First-principles data

According to r2SCAN meta-GGA, Ag3CuTi2 in P-6m2, hexagonal (-1.5% biaxial strain in the (11-20) plane) has a V/N of 15.7 Å3/atom. In the lab, unstrained HgTe (F-43m) shows a volume of 33.50 Å³/atom (diffraction). At the DFT (PBEsol) level, mercury telluride in P3_221, trigonal (+1% biaxial strain in the (11-20) plane) shows a V/N of 30.2 Å3/atom. At the SG4 level, nickel digermanide in Pnnm, orthorhombic shows a V/N of 15.0 Å3/atom. At the DFT (PBEsol) level, Ti2CuCo in Imm2, orthorhombic shows a V/N of 13.3 Å3/atom. At the DFT (PBEsol) level, Ag3AsSe4 in P-43m, cubic shows a V/N of 25.3 Å3/atom. According to r2SCAN+rVV10+SOC, ZnLiNaGeSe4 in Pc, monoclinic has a V/N of 25.1 Å3/atom. According to HSE06 hybrid DFT, ZnPd7 in I4/mmm, tetragonal has a V/N of 14.7 Å3/atom. At the HSE06 hybrid DFT level, Pd2Ta5 in I4/mmm, tetragonal (+0.8% biaxial strain in the (001) plane) shows a V/N of 17.2 Å3/atom.